Computed values

| Formula | Symmetry | Case | Method | Remark | Result | experiment |
|---|---|---|---|---|---|---|
| GeSe | P63/mmc | at 2 GPa | rMS-RPBEl | - | V/N 22 Å3/atom | GeSe (Pnma) at ambient pressure: volume = 22.91 Å³/atom (diffraction) |
| tetragonal HfZn2Se4 | I-42m, no. 121 | - | MS1 | - | electron band mass 0.42 m_0 | - |
| monoclinic YBa5O6 | C2/m, no. 12 | - | MACE-MPA-0 (machine-learned potential) | - | modulus of rigidity (Hill average) 28.15 GPa; E_VRH 72.71 GPa; Poisson's ratio (Voigt–Reuss–Hill average) 0.291; isotropic aggregate V_P 4.064 km/s; polycrystalline transverse sound velocity 2.205 km/s; Debye characteristic temperature from elastic data 266.2 K | - |
| monoclinic Al4Cu4NiCo | Cm, no. 8 | -0.5% uniaxial strain along [001] | PBEsol | - | V/N 13 Å3/atom | - |
| monoclinic Sn2Sb2Te3S2 | Cm, no. 8 | -1.5% biaxial strain in the (100) plane | r2SCAN | doubtful: the cell's symmetry or starting geometry may have kept it from a lower structure | shortest Sn–neighbor distance in the first coordination shell 2.541 Å; maximum first-shell bond length around tin 3.552 Å; strain perpendicular to the (100) plane 0.006 % | - |
| hexagonal Al3Co2RhHf3 | P-62m, no. 189 | - | rev-vdW-DF2 | - | mean density of states in a window of roughly ±0.2 eV centred on E_F 0.627 states/eV per atom | - |
| monoclinic Na2CO3 | P2_1/m, no. 11 | - | PBEsol | - | electron band mass 0.60 m_0 | - |
| tetragonal BiLa2As | P4/mmm, no. 123 | at 1 GPa | PBEsol | - | V/N 31 Å3/atom | - |